{"compound": "Mn2Ce3N6", "space_group": "I4/mmm", "method": "the Hubbard-I limit (on PBEsol, with multiplets scaled to measurement)", "f ion's valence in the Hubbard-I limit": 3, "energy to bring an electron from the filled bands into the f shell, in the Hubbard-I limit [eV]": 5.5}
{"compound": "LiOsO3", "space_group": "Im-3", "method": "r2SCAN meta-GGA", "volume [Å³ per atom]": 10.0}
{"compound": "LiTcN2", "space_group": "P63/mmc", "method": "HSE06 hybrid DFT", "computed least direct gap [eV]": 2.64}
{"compound": "KAsSe2", "space_group": "Cc", "method": "rev-vdW-DF2", "volume [Å³ per atom]": 33.9, "observed": "KAsSe2 (P1): volume = 30.79 Å³/atom (diffraction)"}
{"compound": "Mo3RbS3", "space_group": "P6_3/m", "method": "DFT (PBE)", "net moment [μB per atom]": 0.00}
{"compound": "LiBiO2", "space_group": "P-42m", "method": "r2SCAN meta-GGA", "net moment [μB per atom]": 0.00}
{"compound": "VCuCs2Se4", "space_group": "Fddd", "method": "r2SCAN meta-GGA", "energy to give off solid Se [eV per Se atom]": 1.06, "mass that the first step gives off as Se [%]": 11.3}
{"compound": "CoTiH4", "space_group": "I4_1/amd", "method": "r2SCAN meta-GGA", "energy of formation [eV per atom]": -0.16}
{"compound": "Sr3Fe2RhO9", "space_group": "P4/mmm", "method": "r2SCAN meta-GGA", "largest atomic moment [μB]": 3.25, "magnetisation [T]": 0.64, "size of the spin polarisation at Fermi level [%]": 23, "lead of parallel spins over the best other order [meV per magnetic atom]": 29}
{"compound": "RbCoO2", "space_group": "I-42d", "method": "r2SCAN+U", "density [g/cm³]": 4.56, "energy above competing phases [meV/atom]": -9, "observed": "RbCoO2 (orthorhombic, Pbca): density = 4.46 g/cm³ (powder, directly measured, not X-ray density)"}
{"compound": "Gd2CBr", "space_group": "R-3m", "method": "r2SCAN+rVV10", "net moment [μB per atom]": 3.67}
{"compound": "Ga2Mn6MgGe4", "space_group": "P6/mmm", "method": "r2SCAN meta-GGA", "net moment [μB per atom]": 0.00}
{"compound": "CoMn3Te4", "space_group": "I-42m", "method": "r2SCAN+rVV10", "largest atomic moment [μB]": 4.22, "magnetisation [T]": 0.10}
{"compound": "LuSeF", "space_group": "P2_1/m", "method": "r2SCANh", "net moment [μB per atom]": 0.00}
{"compound": "MnSr3N3H", "space_group": "P2_1/m", "method": "r2SCAN meta-GGA", "density [g/cm³]": 4.56, "cohesive energy [eV/atom]": 4.06}
{"compound": "MoHgBa2O6", "space_group": "R-3", "method": "r2SCAN meta-GGA", "computed band gap [eV]": 2.18}